Simulation summary

HgK2GeI6 (space group R3) by BEEF-vdW => computed widest gap near the Fermi level 2.085 eV, computed gap between filled and empty levels 2.085 eV
Bi2Sb2Se3Te3, 2D sheet by LDA => computed widest gap near the Fermi level 0.347 eV, computed gap between filled and empty levels 0.347 eV
AlIn2Sc4N7 (space group C2/m), neutral V_{N} (next to 2 Al, 2 In and 2 Sc), 42-atom cell by r²SCAN => computed widest gap near the Fermi level 0.880 eV, computed gap between filled and empty levels 0.000 eV
wolframite-type NbScO4, Ru_{Sc}, 1 in 4 by HSE12s => computed widest gap near the Fermi level 2.760 eV, computed gap between filled and empty levels 2.760 eV, net spin moment of the cell 1 μB, largest spin moment on one atom 0.746 μB [measured: NbScO4 (P2/c): optical gap = 4.8 eV (from a fit with excitons, not a Tauc plot, at room temperature, by diffuse reflectance, on a powder)]
Ga2AlN3 (space group Cc), C substituting for N (site 2 of 3), 1 in 24 by r²SCAN => computed widest gap near the Fermi level 2.231 eV, computed gap between filled and empty levels 0.369 eV [measured: Ga2AlN3 (alloy, P63mc): band gap = 4.09 eV (film, photoluminescence peak)]
paratellurite (TeO2), Mo_{Te}, 25% Mo by HSE06 => computed widest gap near the Fermi level 1.676 eV, computed gap between filled and empty levels 1.676 eV, net spin moment of the cell 2 μB [measured: undoped TeO2 (P41212): optical gap = 3.5 eV]
KHTe (space group P1) by HISS (remark: doubtful) => computed widest gap near the Fermi level 1.348 eV, computed gap between filled and empty levels 1.348 eV
WO3 (space group P-421m), Ru_{W}, 1 in 8 by HSE06 (remark: doubtful: the cell isn't fully relaxed) => computed widest gap near the Fermi level 1.123 eV, computed gap between filled and empty levels 1.123 eV, net spin moment of the cell 2 μB, largest spin moment on one atom 0.905 μB [measured: undoped WO3 (phase not stated): band gap = 2.8 eV (indirect, approximate)]
ScNaAs2O7 (space group C2) by HSE06 => computed widest gap near the Fermi level 5.928 eV, computed gap between filled and empty levels 5.928 eV
2H-AlCuO2, In_{Cu}, 1 in 8 by HSE06 => computed widest gap near the Fermi level 0.447 eV, computed gap between filled and empty levels 0.411 eV
2H-SnS2 (space group P-3m1), substitutional vanadium on the Sn site, 1 in 9 by r²SCAN+rVV10 (remark: doubtful) => computed widest gap near the Fermi level 0.441 eV [measured: undoped SnS2 (P-3m1): band gap = 2.17 eV]
V2CaO5 (space group P21/m), Hf_{Ca}, 1 in 4 by HSE06 => computed widest gap near the Fermi level 1.198 eV, computed gap between filled and empty levels 0.956 eV, net spin moment of the cell 0.000 μB, largest spin moment on one atom 1.180 μB
Nb2LuLaO8 (space group P2) by HSE06 => computed widest gap near the Fermi level 5.027 eV, computed gap between filled and empty levels 5.027 eV
ZnSn2Mg3O6 (space group Pm) by HSE06+D3(BJ) => computed widest gap near the Fermi level 2.887 eV, computed gap between filled and empty levels 2.887 eV
SnPbSTe (space group P1), Se_{Te} (next to 2 Pb and 4 Sn), 1 in 8 by AM05 => computed widest gap near the Fermi level 0.210 eV, computed gap between filled and empty levels 0.210 eV
Sc2Ni2O7 (space group Fd-3m), Pt substituting for Ni, 1 in 8 by Hartree-Fock => computed widest gap near the Fermi level 10.85 eV, computed gap between filled and empty levels 10.85 eV
Mn2RaO3 (space group C2/m), Fe_{Mn}, 1 in 12 by r²SCAN+rVV10 => computed widest gap near the Fermi level 0.710 eV, computed gap between filled and empty levels 0.549 eV
Gd2Nb2PO7 (space group P1), middle pair by PBEsol => computed widest gap near the Fermi level 0.919 eV, computed gap between filled and empty levels 0.919 eV
scheelite HfGeO4 by MS1 => computed widest gap near the Fermi level 4.790 eV, computed gap between filled and empty levels 4.790 eV
alpha-quartz GeO2 (space group P3121), Li_{Ge}, 1 in 9 by r²SCAN+rVV10 => computed widest gap near the Fermi level 2.158 eV, computed gap between filled and empty levels 0.909 eV [measured: undoped GeO2 (hexagonal, quartz type, P3121): band gap = 6.6 eV]
beta-Si3N4, Ag_{Si}, 1 in 18 by LDA (remark: doubtful: the moment doesn't fit the electron count, so bands are partly filled on this k-mesh) => computed widest gap near the Fermi level 3.528 eV, computed gap between filled and empty levels 0.000 eV [measured: undoped Si3N4 (amorphous): band gap = 5.0 eV (approximate value)]
TaBiBa2O6 (space group R-3) by MN15 => computed widest gap near the Fermi level 5.333 eV, computed gap between filled and empty levels 5.333 eV [measured: TaBiBa2O6 (R-3): band gap = 3.2 eV (film, 40 nm, optical absorption)]
Al3Ga3AsSb5 (space group P3m1), Cd_{Ga} (site 2 of 3), 1 in 12 by r²SCAN50 (remark: doubtful) => computed widest gap near the Fermi level 1.252 eV, net spin moment of the cell 0.000 μB, largest spin moment on one atom 0.000 μB
CdRaSbF (space group P4/nmm), neutral Ra_{Cd}, 32-atom cell by r²SCAN => computed widest gap near the Fermi level 0.708 eV, computed gap between filled and empty levels 0.708 eV
Ba6SSe5 (space group C2/m) by HISS => computed widest gap near the Fermi level 3.200 eV, computed gap between filled and empty levels 3.200 eV
chalcopyrite SnZnAs2 by GW (G₀W₀@HSE06) => computed widest gap near the Fermi level 0.684 eV, computed gap between filled and empty levels 0.684 eV [measured: band gap = 0.7 eV]
BeHgS2 (space group P-4m2), In substituting for Hg, 1 in 8 by r²SCAN+SOC => computed widest gap near the Fermi level 1.447 eV, computed gap between filled and empty levels 0.000 eV
In2Si2O7 (space group C2/m), Pt_{In}, 1 in 6 by HSE06 => computed widest gap near the Fermi level 2.776 eV, computed gap between filled and empty levels 2.776 eV, net spin moment of the cell 1 μB, largest spin moment on one atom 0.617 μB
LaK2O6I (space group Fm-3m), neutral V_{O}, 40-atom cell by r²SCAN => computed widest gap near the Fermi level 2.181 eV, computed gap between filled and empty levels 2.181 eV
triclinic WCuO4, Ca_{W}, 1 in 4 by HSE06 (remark: not the ground state) => computed widest gap near the Fermi level 1.719 eV, computed gap between filled and empty levels 1.719 eV, net spin moment of the cell 2 μB, largest spin moment on one atom 0.782 μB [measured: undoped WCuO4 (P-1): band gap = 2.3 eV]
alamosite (PbSiO3) by LMBJ => computed widest gap near the Fermi level 4.559 eV, computed gap between filled and empty levels 4.559 eV
ZrHf2S2Se4, neutral S_{Se} (next to 2 Hf and 1 Zr) in a sheet, 27-atom cell by HISS => computed widest gap near the Fermi level 1.905 eV, computed gap between filled and empty levels 1.905 eV